Computed values

Task: estimate the HSE06@PBE result for aluminum orthotantalate (space group I4₁md).
Answer: calculated bandgap 4.62 eV

Q: What does DFT (LDA) give for AuScO₂ (space group P6₃/mmc)?
A: The calculated bandgap is 1.83 eV.

Task: estimate the rVV10 result for a (001) film of TaSi2 (about 8 Å thick, with Ge for the outermost Si).
Answer: calculated bandgap 0.00 eV

When SnS2 (P63mc) is measured, the band gap is 2.22 eV (4-layer polytype, optical absorption).
Q: What does PBE0@PBE give for 4H-stannic sulfide?
A: The calculated bandgap is 2.62 eV.

In experiments on GeO2 (rutile, P42/mnm), the band gap is 4.68 eV (10 K, optical absorption).
Q: What does DFT-HSE06 give for alpha-cristobalite germanium(IV) oxide?
A: The calculated bandgap is 5.12 eV.

Task: estimate the DFT-PBEsol result for the (101) surface of Bi2O2Se (space group I4/mmm) (3.7 Å film).
Answer: calculated bandgap 1.68 eV

Task: estimate the PBE0@PBE result for SnGeSSe (space group P2₁/m).
Answer: calculated bandgap 1.60 eV

Q: What does DFT-r2SCAN give for Hf₃MoW₂N₆ (space group P3)?
A: The calculated bandgap is 0.00 eV.